Computed values

[WC] tetragonal LaRu₂P₂ (I4/mmm), (110) plane strained biaxially by -1.2%: mean atomic volume = 16.9 Å³/atom
[rev-vdW-DF2] AlBN2 (Pmm2) (remark: doubtful): hole effective mass mh* harmonically averaged over directions = 1.085 m_0
[WC] tetragonal Pt₂CuAl (P4/mmm), -1.5% uniaxial strain parallel to [110]: electronic density of states near the Fermi level (within about 0.2 eV) = 0.189 states/eV per atom, mean Fermi velocity ⟨vF⟩ = 5.782 10⁵ m/s
[PBE+D3(BJ)] cubic antimony (Pm-3m), initial space group: Pm-3m: mean atomic volume = 28.5 Å³/atom [expt.: volume 31.55 Å³/atom (diffraction)]